{"formula": "rhombohedral Hf1 S2", "sg": "R-3m, rhombohedral", "case": "at 0.5 GPa", "xc": "HSE06+D3", "remark": "without LO-TO splitting", "highest-frequency Γ mode without LO–TO splitting [cm-1]": 339, "observed": "Hf1 S2 (1T, P-3m1) at ambient pressure: highest zone-centre phonon 340.2 cm⁻¹ (300 K, Raman scattering)"}
{"formula": "rhombohedral Ag1 P1 Sr2", "sg": "R-3m, rhombohedral", "xc": "DFT (PBEsol)", "remark": "doubtful", "hole eff. mass (directional harmonic avg.) [m0]": 2.310}
{"formula": "monoclinic Na2 S4 Sb1 Sc1", "sg": "P2/m, monoclinic", "xc": "MACE-MPA-0 (machine-learned potential)", "V/N [Å^3/atom]": 22.0}
{"formula": "HfTiRu2", "sg": "Fm-3m", "case": "+2.4% biaxial strain in the (001) plane, other dimensions held", "xc": "rSCAN", "remark": "doubtful", "average Fermi velocity [10⁵ m/s]": 4.612}